Calculated properties

r2SCAN predicts that the (11-20) surface of HfZrCN (R3m) (9.7 Å film) has an E$_{vac}$ − E$_{F}$ of 3.1 eV.
PBEsol predicts that In3GaPAs3 (Pmm2) has a ΔE$_{f}$ of -0.2 eV/atom.
r2SCAN+rVV10 gives the (110) surface of half-Heusler NbFeSb (16.8 Å film) (remark: doubtful) an E$_{vac}$ − E$_{F}$ of 4.2 eV.
Experiment gives bulk InS (Pnnm) a band gap of 1.9 eV (single crystal, 300 K, optical measurements). PBE0@PBE predicts that a sheet of InS (P63/mmc) (4 layers) has a calculated band-gap energy of 2.4 eV.
Stillinger-Weber (force field) gives the (110) surface of zinc-blende HgSe (F$\bar{4}$3m) (8.8 Å film) a surface energy of 0.5 J m-2.
MACE-MPA-0 (machine-learned potential) gives a neutral vacant scandium site ($\mathrm{Va_{Sc}}$) (site 1 of 3) in orthorhombic Sc$_{5}$InN$_{6}$ (Cmmm) (24-atom cell, from the pure elements) a defect formation enthalpy ΔH$_{f}$ of 8.2 eV.
MACE-MPA-0 (machine-learned potential) predicts that the (010) surface of monoclinic ordered In$_{0.5}$Ga$_{0.5}$Sb (Cm) (5.8 Å film) has a surface energy of 0.2 J m-2.
Measurements on FeSe (P4/nmm) find a formation enthalpy of -69 kJ/mol (298 K). r2SCAN gives FeSe (P4/nmm) (remark: doubtful: it includes the strain energy of another functional's geometry) a ΔE$_{f}$ of 0.0 eV/atom.
PBEsol gives neutral antisite ruthenium on the silicon sublattice ($\mathrm{Ru_{Si}}$) in orthorhombic Ru$_{2}$Si (Pnma) (24-atom cell) a mean outward displacement of first-shell atoms from the defect site of 0.003 Å and a largest atomic shift in the host crystal of 0.158 Å.
PBEsol gives neutral lithium in an interstitial position ($\mathrm{Li_{i}}$) in monoclinic GeSi$_{2}$ (Cm) (36-atom cell) a largest atomic shift in the host crystal of 0.093 Å.
LDA gives monoclinic ordered Ge$_{0.5}$Si$_{2.5}$N$_{4}$ (Pm) a length of lattice vector a of 7.647 Å, a b-axis length of 2.928 Å and a lattice constant c of 7.675 Å.
PBE gives a neutral vacant nitrogen site ($\mathrm{Va_{N}}$) in hexagonal ordered Hf$_{0.5}$Zr$_{0.5}$N (P$\bar{6}$m2) (36-atom cell) an electronic DOS in a window of about ±0.4 eV centered on the Fermi energy of 0.287 states/eV per atom.
PBEsol+D3(BJ) gives the (010) surface of monoclinic AgCu$_{4}$Al$_{5}$ (Cm) (6.1 Å film) an electronic DOS in a window of about ±0.2 eV centered on the Fermi energy of 0.301 states/eV per atom.
PBE gives tetragonal Co$_{2}$ZnSn (P4/mmm) an electronic DOS in a window of about ±0.2 eV centered on the Fermi energy of 0.591 states/eV per atom, an average electron speed at the Fermi level of 2.957 10⁵ m/s, an electron spin polarization in an energy window around E$_{F}$ of 17.79 % and a max. atomic spin moment m$_{s}$ of 0.257 μ_B.
PBE0@PBE predicts that the (10$\bar{1}$0) surface of wurtzite AlP (13.5 Å film) has an ionization energy of 6.5 eV.
PBE predicts that the (001) surface of tetragonal Li$_{2}$MnCoAs$_{2}$ (P$\bar{4}$m2) (6.2 Å film) (remark: doubtful) has a net magnetization of 0.2 μ_B/atom.
PBE gives the (100) surface of IrO2 (P42/mnm) (6.8 Å film) an E$_{vac}$ − E$_{F}$ of 6.3 eV.
PBEsol predicts that a neutral N vacancy (next to 3 Al) in Al3V3N8 (P-6) (28-atom cell) (remark: doubtful) has an electronic DOS in a window of about ±0.4 eV centered on the Fermi energy of 0.210 states/eV per atom.
Measurements on MoO3 (Pnma) find an optical gap of 3.05 eV. LDA gives MoO$_{3}$-II (P2$_{1}$/m) a calculated width of the largest electronic gap close to E$_{F}$ of 1.681 eV and a calculated energy separation between the highest filled and lowest empty states of 1.681 eV.
PET-OMAD-S (machine-learned potential) predicts that an antimony substitutional on silicon ($\mathrm{Sb_{Si}}$) in monoclinic ordered TiSi$_{0.5}$Ge$_{0.5}$ (C2/m) (1 in 7) has a substitution energy E$_{sub}$ of 0.6 eV.
rev-vdW-DF2 gives a zirconium substitutional on titanium ($\mathrm{Zr_{Ti}}$) in 1T-TiSe$_{2}$ (P$\bar{3}$m1) (1 in 9) a substitution energy E$_{sub}$ of -0.4 eV.
LDA predicts that the (010) surface of orthorhombic TiNbB$_{2}$ (Amm2) (9.8 Å film) has an electronic DOS in a window of about ±0.2 eV centered on the Fermi energy of 0.643 states/eV per atom.
SevenNet-l3i5 (machine-learned potential) predicts that tetragonal Ti$_{2}$FeCo (P4/mmm) has a VRH shear modulus G of 42.23 GPa, an E$_{VRH}$ of 117.4 GPa, an elastic stiffness constant C$_{11}$ of 228.7 GPa, an elastic stiffness constant C$_{12}$ of 154.8 GPa, an elastic stiffness constant C$_{13}$ of 143.9 GPa and an elastic stiffness constant C$_{33}$ of 264.1 GPa.
PBE gives In3Ga2As4Sb (Imm2) a V/N of 29 Å³/atom.